Simulation summary

Ba12Ga3O5 (Ia-3d) / HSE06+D3 / theoretical bandgap: 0.0 eV
GeS3Tl2 (P-1) / DFT-HSE06 / theoretical bandgap: 2.6 eV [experiment: band gap 2.3 eV]
GdNO3 (Cmme) / r2SCAN+rVV10 / theoretical bandgap: 2.2 eV
O28Ta8TiZn7 (P1) / DFT-r2SCAN / theoretical bandgap: 0.0 eV
P2S6Sr2 (P2_1/c) / DD-r2SCANH with spin-orbit coupling / theoretical bandgap: 5.0 eV
AlCuHg2S4 (I-42m) / DFT-HSE06 / theoretical bandgap: 1.5 eV
Hf7IrO16 (P1) / DFT-HSE06 / theoretical bandgap: 2.0 eV
La4TaN5 (I4) / DFT-r2SCAN / theoretical bandgap: 0.0 eV
Cd3Cu8Zr (R3m) / DFT-r2SCAN / theoretical bandgap: 0.0 eV
NaInBr4 (P212121) / r2SCAN+rVV10 / theoretical bandgap: 3.2 eV
arsenopyrite-type RuSSb / an optimally tuned hybrid with spin-orbit coupling / theoretical bandgap: 1.2 eV
Ba2CuF20Zr3 (P1) / DFT-r2SCAN / theoretical bandgap: 1.9 eV
MgSn2O3 (R-3) / DD-RSH-CAM with spin-orbit coupling / theoretical bandgap: 2.4 eV
O7Ra2Ru2 (R-3m) / DFT-r2SCAN / theoretical bandgap: 0.0 eV
pyrite-type CdSe2 / G0W0 with spin-orbit coupling / theoretical bandgap: 1.6 eV
NbO24Pb8Ti7 (Pm-3m) / DFT-HSE06 / theoretical bandgap: 0.0 eV
Br3PbRb (Pnma) / r2SCAN+rVV10 / theoretical bandgap: 3.1 eV
Zn4SeS3 (I-42m) / DFT-HSE06 / theoretical bandgap: 3.0 eV
AlMg3Mo4N8 (P6_3/mmc) / DFT-HSE06 / theoretical bandgap: 0.0 eV
Ga3Ir(NO2)4(NO3)16 (P1) / DFT-HSE06 / theoretical bandgap: 2.3 eV
Ca2O4Ti (P4_122) / DFT-HSE06 / theoretical bandgap: 5.0 eV
Y6Bi17PtO36 (P1) / DFT-HSE06 / theoretical bandgap: 1.7 eV
double perovskite Ba2MoNiO6 / r2SCAN+U+rVV10 / theoretical bandgap: 2.7 eV
La4O4Se3 (Amm2) / DFT-HSE06 / theoretical bandgap: 2.4 eV [experiment: band gap 1.89 eV (diffuse reflectance)]
HScSn (Cmcm) / DFT-HSE06 / theoretical bandgap: 0.0 eV
CoNb2O6 (P42/mnm) / DFT-HSE06 / theoretical bandgap: 3.2 eV
polar orthorhombic O2Zr / DFT-HSE06 / theoretical bandgap: 5.5 eV [experiment: O2Zr (P21/c): band gap 5.5 eV]
BCu2InSe4 (I-42m) / r2SCAN+rVV10 / theoretical bandgap: 0.1 eV
GaSi64 (P-43m) / DFT-r2SCAN / theoretical bandgap: 0.0 eV
SrMg6In6 (Immm) / DFT-r2SCAN / theoretical bandgap: 0.0 eV
Ir2La2Ni (Cmce) / DFT-r2SCAN / theoretical bandgap: 0.0 eV
MgZn2Se3 (Cc) / r2SCANh / theoretical bandgap: 2.9 eV